formula, space group, lab value, theory, result
LuCo3, R-3m, -, GGA-PBE, spin moment of lutetium 0.16 μB; spin moment of cobalt 1.54 μB
C15 LuFe2, Fd-3m, "ordered moment = 1.67 μB (for Fe, polarized neutron scattering)", MS2, spin moment of lutetium 0.26 μB; spin moment of iron 1.86 μB
Lu, P63/mmc, -, GGA-PBEsol, spin moment of lutetium 0.00 μB